r2SCAN run on Mg2Sn4Se5Te (P3m1) finished: volume = 26.2 Å³ per atom
SevenNet-l3i5 (machine-learned potential) run on GaAl4P2N3 (C2) finished: longitudinal speed of sound in a polycrystal = 7.066 km/s, transverse speed of sound in a polycrystal = 3.776 km/s, elastic Debye temperature = 522.5 K
HSE12s run on Y2O2ClI (P4mm), in the unit cell of La2O2ClI finished: calculated smallest direct gap = 4.595 eV
HSE06 run on TiRhAg2 (I4/mmm) finished: volume = 15.6 Å³ per atom
PBEsol run on CsLiS (R-3m) finished: lowest optical phonon at the zone centre (negative if imaginary) = 37.24 cm⁻¹
PET-OMat-S (machine-learned potential) run on NiAgIn4 (P4/mmm), 6 GPa finished: lowest optical phonon at the zone centre (negative if imaginary) = 84.97 cm⁻¹
PBEsol run on Zn2SnSiN4 (Pm) finished: volume = 12.0 Å³ per atom
r2SCAN run on tetragonal SRO (I4/mcm), biaxially strained by +1% in the (110) plane, cell otherwise fixed finished: density of states within about 0.2 eV of the Fermi level = 0.266 states/eV per atom, spin polarisation near the Fermi level = -85.62 %, largest spin moment on one atom = 1.256 μB, energy relative to the unstrained cell = 3.433 meV/atom, mean in-plane stress, positive in tension = 4.378 GPa [measured: SrRuO3 (Pnma): ordered moment 1.4 μB (for Ru, at a low temperature, by neutron diffraction, on a powder)]
r2SCAN run on AlInGa2N2As2 (Pm), biaxially strained by +4.5% in the (001) plane, cell otherwise fixed (remark: without LO-TO splitting) finished: top optical phonon = 524 cm⁻¹
SevenNet-l3i5 (machine-learned potential) run on L12 trinickel aluminide, (110) in-plane biaxial strain of +1.2% (remark: without LO-TO splitting) finished: top optical phonon = 318 cm⁻¹
PBEsol run on K2SCl4Br2 (I4/m) finished: elastic constant C33 = 19.98 GPa, elastic constant C44 = 5.83 GPa, Poisson's ratio (Hill average) = 0.317, longitudinal speed of sound in a polycrystal = 2.794 km/s, transverse speed of sound in a polycrystal = 1.447 km/s, elastic Debye temperature = 161.4 K
mBEEF run on Li3Nb3FeOs2Sn3 (Imm2) (remark: doubtful) finished: hole mass (harmonic mean over directions) = 0.620 m_e
PBEsol run on Cs2SnCl5I (I4mm) finished: volume = 33.5 Å³ per atom
LAK run on LaMgAuAg (R3m) finished: energy of formation = -0.51 eV per atom
r²SCAN+D4 run on AgSeO3 (P21/m), (001) in-plane biaxial strain of +3% finished: volume = 12.7 Å³ per atom
PET-OMAD-S (machine-learned potential) run on BeCu2GeTe4 (I-42m) finished: volume = 25.2 Å³ per atom
PET-MAD-S 1.6 (machine-learned potential) run on MgCd2ZnSe4 (Pm) finished: lowest optical phonon at the zone centre (negative if imaginary) = 37.87 cm⁻¹
r²SCAN+D3(BJ)-ATM run on tetragonal strontium zirconium oxide (I4/mcm) finished: energy of formation = -3.63 eV per atom [measured: SrZrO3 (Pnma): formation enthalpy -1767.3 kJ/mol (298 K)]
SevenNet-l3i5 (machine-learned potential) run on Mg2ZnCdHf2O8 (Imm2) finished: energy of formation = -2.61 eV per atom
r2SCAN run on Hg6S2Te3Se (P1) (remark: without LO-TO splitting) finished: top optical phonon = 244 cm⁻¹
PET-OMat-S (machine-learned potential) run on SnNbGe2 (Pmc21) finished: energy of formation = 0.02 eV per atom
revTPSS run on Mo2CSi (P63/mmc) (remark: doubtful: it includes the strain energy of another functional's geometry) finished: energy of formation = -0.21 eV per atom
PBEsol run on Ba3Mg2Zn (P4/mmm) finished: resistivity times mean free path, ρλ (in the basal plane) = 16.42 10⁻¹⁶ Ω m², resistivity times mean free path, ρλ (along c) = 19.67 10⁻¹⁶ Ω m², Poisson's ratio (Hill average) = 0.232, longitudinal speed of sound in a polycrystal = 3.020 km/s, transverse speed of sound in a polycrystal = 1.784 km/s, elastic Debye temperature = 177.3 K
r2SCAN run on La2O2Te (I4/mmm) finished: shear modulus (Hill average) = 35.48 GPa, Young's modulus (Hill average) = 91.55 GPa, elastic constant C11 = 157.6 GPa, elastic constant C12 = 40.26 GPa, elastic constant C13 = 40.68 GPa